DFT results

Pb4SnS5 (space group C2/m) by r2SCAN+rVV10+SOC => theoretical band gap 0.0 eV [measured: Pb0.8Sn0.2S (alloy, Pnma): band gap = 1.22 eV (295 K, diffuse reflectance)]
trigonal Pb4Sn2S3Te3 (space group P3m1, #156), substitutional Li on the Sn site (next to 3 S and 3 Te), substituted fraction x = 1/6 by r2SCAN => unit cell dimension a 4.341 Å, lattice parameter c 21.67 Å, mean dopant–neighbour distance over the 6 closest atoms 2.983 Å, relative change in mean atomic volume -1.098 %
trigonal tantalum disilicide (space group P3112, #151), substitutional Sc on the Ta site, substituted fraction x = 1/9 by PBEsol => density of states within about 0.4 eV of the Fermi energy 0.276 states/eV per atom
monoclinic Sc2W2C3 (001) (space group C2/m, #12), thickness t = 10.3 Å by r2SCAN+SOC (remark: doubtful: it includes the strain energy of another functional's geometry) => γ_surf 2.3 J/m^2